{"formula": "Cd4LaY", "sg": "F-43m", "xc": "DFT-PBEsol", "remark": "without LO-TO splitting", "ω_max(Γ) [cm-1]": 181}
{"formula": "HfZrSi", "sg": "P4/nmm", "case": "on the lattice of HfTiSi", "xc": "PET-OMat-S (machine-learned potential)", "remark": "without LO-TO splitting", "ω_max(Γ) [cm-1]": 386}
{"formula": "BaNiO3", "sg": "P6_3mc", "case": "+2% biaxial strain in the (0001) plane", "xc": "DFT-r2SCAN", "remark": "doubtful; without LO-TO splitting", "ω_max(Γ) [cm-1]": 641}
{"formula": "ScCu2Al3", "sg": "P6/mmm", "xc": "DFT-r2SCAN", "remark": "without LO-TO splitting", "ω_max(Γ) [cm-1]": 520}
{"formula": "CoAsS4", "sg": "C2/m", "xc": "rVV10", "remark": "without LO-TO splitting", "ω_max(Γ) [cm-1]": 355}
{"formula": "ZrSnPtS6", "sg": "P3m1", "case": "+2.25% shear strain between [11-20] and [1-100]", "xc": "rVV10", "remark": "without LO-TO splitting", "ω_max(Γ) [cm-1]": 339}
{"formula": "Ba2AgAuO4", "sg": "C2/m", "case": "+1.12% shear strain between [100] and [001]", "xc": "PBE0+SOC", "remark": "without LO-TO splitting", "ω_max(Γ) [cm-1]": 581}
{"formula": "FeSi", "sg": "P6/mmm", "xc": "MACE-MPA-0 (machine-learned potential)", "remark": "without LO-TO splitting", "ω_max(Γ) [cm-1]": 343, "experimental value": "FeSi (cubic B20, P213): highest zone-centre phonon = 436 cm⁻¹ (Raman scattering)"}
{"formula": "YScC", "sg": "P2/m", "case": "+1.6% uniaxial strain along [010]", "xc": "DFT-PBEsol", "remark": "without LO-TO splitting", "ω_max(Γ) [cm-1]": 535}
{"formula": "BiBr3", "sg": "C2/m", "xc": "rVV10", "remark": "without LO-TO splitting", "ω_max(Γ) [cm-1]": 158}
{"formula": "Cu3Sn4", "sg": "C2/m", "xc": "DFT-PBEsol", "remark": "without LO-TO splitting", "ω_max(Γ) [cm-1]": 209}
{"formula": "Mg6Hf2ZrIn3", "sg": "C2/m", "case": "at 8 GPa", "xc": "MACE-MPA-0 (machine-learned potential)", "remark": "without LO-TO splitting", "ω_max(Γ) [cm-1]": 283}
{"formula": "Cu2HgSnSe3Te", "sg": "Cm", "case": "-0.5% biaxial strain in the (010) plane", "xc": "DFT-PBEsol", "remark": "without LO-TO splitting", "ω_max(Γ) [cm-1]": 219}
{"formula": "Ti6ZrMoC4", "sg": "R3m", "xc": "DFT-PBEsol", "remark": "without LO-TO splitting", "ω_max(Γ) [cm-1]": 723}
{"formula": "TiSi3C4", "sg": "P3m1", "xc": "DFT-r2SCAN", "remark": "without LO-TO splitting", "ω_max(Γ) [cm-1]": 874}
{"formula": "MgAuCuGa", "sg": "F-43m", "xc": "HSE12s", "remark": "without LO-TO splitting", "ω_max(Γ) [cm-1]": 252}